* orthorhombic Ag5CuSn2 (#25), -1% (010) biaxial strain: PBE calculated band-gap energy 0.00 eV
* orthorhombic TaTi2C3 (#71), +4.5% shear, axes [001] and [100]: vdW-DF calculated band-gap energy 0.00 eV
* WTiSeTe3 (P3m1): rev-vdW-DF2 calculated band-gap energy 0.00 eV
* trigonal YScInN3 (#156), +3.6% shear, axes [11-20] and [0001]: r2SCAN calculated band-gap energy 1.48 eV
* monoclinic MgV2O6 (#12), under uniaxial strain of +1.6% in the [100] direction, other dimensions fixed: PBEsol calculated band-gap energy 2.48 eV
* trigonal W2S3Se (#156): HSE06@PBE calculated band-gap energy 1.27 eV
* wurtzite CdSe, uniaxially strained by +1% along [0001]: WC calculated band-gap energy 0.48 eV; vs experimental value: unstrained CdSe (P63mc): band gap 1.73 eV (bulk)
* hexagonal WMoSe4 (#187), 4 GPa: GW (G0W0@PBE) calculated band-gap energy 1.05 eV; vs experimental value: Mo0.5W0.5Se2 (monolayer, P63/mmc): optical gap 1.57 eV (monolayer, 300 K, photoluminescence)
* orthorhombic GaSc3N4 (#74): LAK calculated band-gap energy 0.99 eV
* rhombohedral Ba2LaTaO6 (#148), -1% (0001) biaxial strain: PBE calculated band-gap energy 3.82 eV
* TlAsSi2N4 (I-4), at 4 GPa: PBEsol calculated band-gap energy 0.00 eV
* trigonal Mo2SeTe3 (#156), uniaxially strained by -1% along [0001]: GW (G0W0@PBE) calculated band-gap energy 0.86 eV